Computed values

Task: estimate the DFT-PBEsol result for W2IrCu [Fmmm, no. 69].
Answer: cell volume per atom 14.2 A^3/atom

Task: estimate the DFT-r2SCAN result for calcium pyrovanadate [P-1, no. 2] (biaxial ε∥ = -1%, (001) plane).
Answer: wavenumber of the lowest-lying optical phonon at the Brillouin zone centre (negative if imaginary) 61.12 cm-1, mean high-frequency relative permittivity 3.802 and static refractive index n(0) averaged over directions 1.950

Q: What does DFT-PBEsol give for Sr3CaAg6In2 [Pm]?
A: The cell volume per atom is 25.0 A^3/atom.

Task: estimate the HSE06+D3(BJ) result for SbS2 [C2/m, no. 12] (biaxial ε∥ = -0.5%, (001) plane).
Answer: cell volume per atom 21.4 A^3/atom

Q: What does DFT-PBEsol give for Ta2TiCo9 [P-3m1, no. 164] (biaxial ε∥ = +1.5%, (0001) plane)?
A: The average DOS within approximately ±0.4 eV of the Fermi level is 1.241 states/eV per atom, the strain energy per atom is 8.862 meV per atom and the mean in-plane stress σ∥ (positive = tensile) is 7.961 GPa.

Q: What does DFT-PBEsol give for ScZn3 [P63/mmc, no. 194]?
A: The ρab (phonon-limited, 300 K) is 23.99 μΩ-cm, the c-axis ρe-ph at 300 K is 19.26 μΩ-cm, the λ is 0.379 and the electronic mean free path ℓ at 300 K is 6.270 nm.

In the lab, unstrained PbO (P4/nmm) shows a volume of 19.83 Å³/atom (295 K, diffraction).
Task: estimate the DFT (LDA) result for alpha-lead(II) oxide (biaxial ε∥ = +1.5%, (110) plane).
Answer: cell volume per atom 19.9 A^3/atom

When unstrained Ca3GeO (Pm-3m) is measured, the volume is 21.14 Å³/atom (diffraction).
Task: estimate the DFT-r2SCAN result for cubic antiperovskite Ca3GeO [Pm-3m] (+0.75% uniaxial strain along [001]).
Answer: cell volume per atom 20.9 A^3/atom

In the lab, InGaO3 (P63/mmc) at ambient pressure shows a volume of 11.42 Å³/atom (diffraction).
Q: What does DFT-HSE06 give for hexagonal InGaO3 (pressurized to 3 GPa)?
A: The cell volume per atom is 11.3 A^3/atom.

Task: estimate the DFT-PBEsol result for rock-salt cadmium selenide (biaxial ε∥ = +1.2%, (110) plane).
Answer: wavenumber of the lowest-lying optical phonon at the Brillouin zone centre (negative if imaginary) 79.73 cm-1

Q: What does DFT-PBEsol give for Bi4As2Se3O [Cm, no. 8]?
A: The cell volume per atom is 25.8 A^3/atom.

Task: estimate the DFT-HSE06 result for InGa3Al2As6 [Pmm2, no. 25] (at the lattice parameters of InGa3Al2P6).
Answer: calculated minimum direct energy gap 1.648 eV